Simulation summary

Formula; Space group; System; Functional; Calculated energy band gap [eV]; observed
AlTa; #123; -; vdW-DF; 0.0; AlTa (phase not stated): band gap 0 eV (metallic, no gap)
AlCuAg2; #119; -; PBEsol; 0.0; -
NaN3 (sodium azide); #166; -; r2SCAN; 4.4; -
hexagonal diamond silicon; #194; +3% biaxial strain in the (10-10) plane, other dimensions held; r2SCAN; 0.4; unstrained Si (4H, P63/mmc): optical gap 1.2 eV (single crystal)
tetragonal yttrium dicarbide; -; +0.75% shear strain between [001] and [100]; r2SCAN; 0.0; unstrained YC2 (I4/mmm): band gap 0 eV (a metal, no gap)
Au3CsSe2; #164; -; HSE06@PBE; 2.6; -
ZnSiN2; P3m1; -1% biaxial strain in the (0001) plane; PBEsol+U; 1.2; -
antifluorite magnesium germanide; -; -; HSE06; 0.5; band gap 0.74 eV (extrapolated to 0 K)
ScIn2N3; #164; -; LDA; 1.2; -
rutile tin dioxide; #136; started as Pnnm; rev-vdW-DF2; 0.4; band gap 3.6 eV (300 K, optical)
NiAl (nickel monoaluminide); #123; on the lattice of NiZn; PBE; 0.0; unstrained NiAl (CsCl structure, Pm-3m): band gap 0 eV (metallic, no gap)
CaAl2S4 (calcium thioaluminate); #82; -; r2SCAN; 4.6; CaAl2S4 (Fddd): optical gap 4.83 eV (at 13 K, by optical absorption, on a single crystal)
CdGeN2 (cadmium germanium nitride); #166; on the lattice of ZnGeN2; PBE0@PBE; 3.2; -
marcasite-type FeSe2; Pnnm; -; PBE; 0.4; band gap 0.9 eV
HfZr3N4; Pm-3m; -; PBE; 0.0; -
cubic perovskite CsCaBr3; Pm-3m; -; PBE; 4.5; -